[PBE+D3(BJ)] α-quartz SiO2 in P3221, (0001) surface, 5.5 Å film: ionisation energy = 8.39 eV; vs experiment: SiO2 (amorphous): ionisation energy 9.4 eV
[PBEsol] LaRu₂Si₂ in I4/mmm, nickel dopant on a silicon site, 1 in 10: substitution energy = 2.75 eV
[PBE] chromium trichloride (CrCl₃), 2D form: ionisation energy = 6.54 eV
[PBE] ZnGeN2 in R-3m, (10-10) surface, 5.2 Å film: surface energy σ = 1.04 J/m²
[r²SCAN+D3(BJ)-ATM+SOC] ordered GaP₀.₅As₀.₅ in Cm, neutral vacancy on the arsenic sublattice (site 1 of 2), 32-atom cell, from the pure elements (remark: doubtful: it includes the strain energy of another functional's geometry): defect formation enthalpy ΔHf = 3.99 eV
[PBE] antifluorite lithium selenide(111), 17.4 Å film: calculated Eg^dir = 3.218 eV
[PET-OMat-S (machine-learned potential)] Cd3HgTe4 in Cm: ΔEf = -0.38 eV per atom
[r²SCAN+D4] SbAs in R3m, (11-20) surface, 14.2 Å film (remark: doubtful: the gap is so narrow that the bands may be crossed or inverted): calculated Eg^dir = 0.314 eV
[PBE] Ge₂Si₃Sn(112̄0) in P3m1, 8.1 Å film, hydrogen-capped (remark: doubtful: it includes the strain energy of another functional's geometry): γ (relative to bulk and molecular H₂) = 0.162 J/m²
[LDA] PdZn(112̄0) in R3̄m, 8.5 Å film: density of electronic states g(E) within roughly 0.2 eV on either side of the Fermi level = 0.357 states/eV per atom
[r2SCAN] AsBr₃Ca₂Sr in P4/mmm: conduction-band effective mass = 0.42 mₑ
[optB88-vdW] ordered W₀.₅Mo₀.₅Se₂ in Cm, 2D form, 2 layers (remark: doubtful): conduction band minimum below the vacuum level = 4.14 eV
[BLYP] NiZn, (110) film, about 8 Å thick, with Pt for the outermost Zn: WF = 5.06 eV
[RPBE] InScN2 in Pna21, (010) surface, 10.6 Å film (remark: doubtful: it includes the strain energy of another functional's geometry): surface energy σ = 1.32 J/m²
[LDA] rutile HfO2 in P42/mnm, (001) surface, 8.0 Å film: conduction band minimum below the vacuum level = 2.56 eV; vs experiment: HfO2 (phase not stated): electron affinity 2.7 eV
[SevenNet-0 (machine-learned potential)] GeMnP₂Se₆, neutral vacancy on the selenium sublattice in a sheet, 30-atom cell, from the pure elements: defect formation enthalpy ΔHf = 0.35 eV
[r²SCAN+rVV10] BiGeSbSe₄ in R3m (remark: doubtful: it includes the strain energy of another functional's geometry): ΔEf = -0.28 eV per atom
[PET-OMat-S (machine-learned potential)] GeSi₅W₃ in Fmm2: bulk modulus B0 = 207 GPa
[r2SCAN] GaGe₂SbSe₃Te₂ in P3m1 (remark: doubtful: it includes the strain energy of another functional's geometry): ΔEf = -0.16 eV per atom
[LDA] ordered Sc₀.₈In₀.₂N(010) in Immm, 6.8 Å film (remark: doubtful: it includes the strain energy of another functional's geometry): surface energy σ = 1.44 J/m²
[LDA] ZnSiO3 in C2/m, (100) surface, 17.6 Å film: calculated bandgap energy = 1.81 eV
[PBE] CGeSi₆ in Cm: closest atom–atom distance = 1.917 Å
[PBEsol] C₅Mo₂TaW₂ in P3m1, vanadium dopant on a tungsten site (site 1 of 2), 1 in 8: cell parameter a = 2.912 Å, c = 14.11 Å, avg. dopant–NN distance (6 neighbors) = 2.166 Å, per-atom volume change ΔV/V0 = -0.573 %
[LDA] ordered MoSe₀.₂₅S₀.₇₅Te, 2D form (remark: doubtful: it includes the strain energy of another functional's geometry): ΔE_mix vs. isostructural 2D MoSTe and 2D MoSeTe = -2.240 meV/atom
[MACE-MPA-0 (machine-learned potential)] GeS₂Sc₂Te₂ in I4̄m2: atomic volume = 25.1 Å3/atom
[SevenNet-0+D3(BJ) (machine-learned potential)] β-YDS: atomic volume = 13.2 Å3/atom; vs experiment: volume 12.92 Å³/atom (280 K, diffraction)
[r2SCAN] Al₈Ti₃W in Amm2, neutral vacancy on the aluminum sublattice (next to 8 Al, 2 Ti and 2 W), 36-atom cell: avg. 1NN radial relaxation around the defect (+ outward, − inward) = -0.022 Å, largest host-atom relaxation distance = 0.096 Å
[PET-MAD-S 1.6 (machine-learned potential)] Al₂As₄Ga₃InP₂ in Pm: bulk modulus B0 = 67 GPa
[PBE] NbCoNiSi2 in I-4m2: density of electronic states g(E) within roughly 0.4 eV on either side of the Fermi level = 0.639 states/eV per atom, spin polarization P close to the Fermi level = 3.08 %, largest on-site spin moment = 0.140 Bohr magnetons
[HSE06] ordered Mg₀.₅Zn₀.₅O in Amm2, under -0.5% of biaxial strain in the (10-10) plane: calculated max. energy gap near EF = 2.945 eV, calculated occupied-unoccupied gap = 2.945 eV; vs experiment: Mg0.5Zn0.5O (alloy, P63mc): band gap 4.5 eV (film)
[LDA] ordered Zr₀.₅Ti₀.₅Si₂ in Amm2 (remark: doubtful: the average over energy may be far from the value at the Fermi level itself, and can even change the other way): density of electronic states g(E) within roughly 0.4 eV on either side of the Fermi level = 0.279 states/eV per atom
[r2SCAN] FHfN(110) in F4̄3m, 16.3 Å film: ionisation energy = 5.15 eV